First-principles data

In the lab, FePt (P4/mmm) shows a shear modulus of 90.5 GPa (293 K, electromagnetic acoustic resonance), a Young's modulus of 237.2 GPa (293 K, electromagnetic acoustic resonance) and a Poisson's ratio of 0.31 (293 K, electromagnetic acoustic resonance).
Task: estimate the EAM (force field) result for FePt [Pm-3m] (remark: not the ground state).
Answer: VRH shear modulus G 66.64 GPa, E$_{Hill}$ 183.4 GPa, elastic stiffness c11 291.3 GPa, elastic stiffness c12 223.3 GPa, elastic stiffness c44 104.3 GPa and Voigt-Reuss-Hill Poisson ratio ν$_{VRH}$ 0.376

Q: What does GGA-PBEsol give for FGaMnO$_5$Sr$_2$ [Pmmm, no. 47] (applied [100]–[001] shear of +3%) (remark: not the ground state)?
A: The largest on-site spin moment is 2.328 μB, the energy relative to the unstrained structure is 3.679 meV atom⁻¹ and the shear stress is 3.472 GPa.

Task: estimate the MACE-MPA-0 (machine-learned potential) result for HfO$_6$PbSnSr [Pmmm, no. 47] (pressurized to 9 GPa).
Answer: V/N 13.4 Å³/atom

Q: What does GGA-PBE give for Mn6GaGe [P4/mmm]?
A: The net magnetic moment μ is 1.36 μB/atom.

Task: estimate the GGA-PBEsol result for Al$_7$Ni [I4/mmm, no. 139] (under biaxial strain of +1.2% in the (001) plane).
Answer: DOS near E$_F$ (about ±0.2 eV) 0.322 states/eV per atom and average in-plane normal stress (+ tensile, − compressive) 2.678 GPa

Task: estimate the optB88-vdW result for Mg$_6$SSe$_5$ [R3, no. 146].
Answer: CBM effective mass 0.20 mₑ

Task: estimate the PBE+U result for MnAuFeO4 [Pnma].
Answer: lattice parameter a 10.00 Å, unit-cell edge length b 6.021 Å and lattice parameter c 5.590 Å

Task: estimate the PBE+D3 result for AsFZn$_2$ [R3m, no. 160] (pressurized to 15 GPa).
Answer: DOS near E$_F$ (about ±0.2 eV) 0.114 states/eV per atom